First-principles data

hexagonal N7ScSi4Sr (P6_3mc) was studied in DFT-HSE06, where its calculated band gap equals 4.34 eV. Measurements on BaOSZn (Cmcm) find an optical gap of 3.9 eV (give or take 0.3, at an unstated temperature, by diffuse-reflectance spectroscopy). Within DFT-HSE06, orthorhombic BaOSZn (Cmcm) is found to have a calculated band gap of 3.38 eV. double perovskite Ba2InNbO6 was studied in DFT-HSE06, where its calculated band gap equals 5.12 eV. KCr3O8 (C2/m) was studied in DFT-HSE06, where its calculated band gap equals 3.21 eV. As measured, Mg3V2O8 (Cmce) has an optical gap of 3.85 eV (fundamental absorption boundary, optical absorption). Within DFT-HSE06, orthorhombic magnesium vanadium oxide Mg3V2O8 (Cmce) is found to have a calculated band gap of 4.98 eV. Within DFT-r2SCAN, tetragonal rubidium lithium magnesium sulfide RbLiMgS2 (I-4m2) is found to have a calculated band gap of 3.87 eV. monoclinic AsInTe3 (Cm) was studied in r2SCAN+rVV10, where its calculated band gap equals 0.17 eV. Within r2SCANh, Ti2VO4 (Fdd2) is found to have a calculated band gap of 0.85 eV. Within evGW0, hexagonal lithium niobium oxide LiNbO2 (P6_3/mmc) is found to have a calculated band gap of 2.54 eV. Within DFT-r2SCAN, rhombohedral bismuth magnesium indium oxide BiMg2InO6 (R3) is found to have a calculated band gap of 1.74 eV. As measured, ZrSe2 (P-3m1) has a band gap of 1.1 eV (1T). Within DFT-r2SCAN, 1T-ZrSe2 (P-3m1) is found to have a calculated band gap of 0.76 eV. nepheline (Al4KNa3O16Si4) was studied in DFT-HSE06, where its calculated band gap equals 6.55 eV. tetragonal platinum indium phosphide Pt5InP (P4/mmm) was studied in HSE06 with spin-orbit coupling, where its calculated band gap equals 0.00 eV. Within r2SCAN+rVV10, orthorhombic rubidium selenide RbSe4 (Pbcm) is found to have a calculated band gap of 0.99 eV. hexagonal Ca5HP3 (P6_3/mcm) was studied in DFT-HSE06, where its calculated band gap equals 1.30 eV. Within DFT-HSE06, orthorhombic rubidium silver iodide RbAg2I3 (Cmcm) is found to have a calculated band gap of 3.19 eV. Within DFT-r2SCAN, orthorhombic titanium iridium nitride Ti3IrN (Imma) is found to have a calculated band gap of 0.00 eV. cubic Dy-Ni-Hg compound Dy4NiHg (F-43m) was studied in DFT-r2SCAN (remark: 4f levels left out), where its calculated band gap equals 0.00 eV. CaCoN (P42/mmc) was studied in DFT-r2SCAN, where its calculated band gap equals 0.19 eV. rhombohedral silver cadmium fluoride AgCdF3 (R3c) was studied in DFT-HSE06, where its calculated band gap equals 3.13 eV. Within DFT-HSE06, orthorhombic Br2GeSr3 (Immm) is found to have a calculated band gap of 0.46 eV. MnCuAl2 (P4/mmm) (no spin) was studied in DFT-r2SCAN, where its calculated band gap equals 0.00 eV. Within DFT-r2SCAN, monoclinic Ca4FO12P3Sr (P2_1/m) is found to have a calculated band gap of 6.27 eV. Within DFT-HSE06, monoclinic potassium lead selenide K2Pb2Se3 (C2/c) is found to have a calculated band gap of 1.84 eV.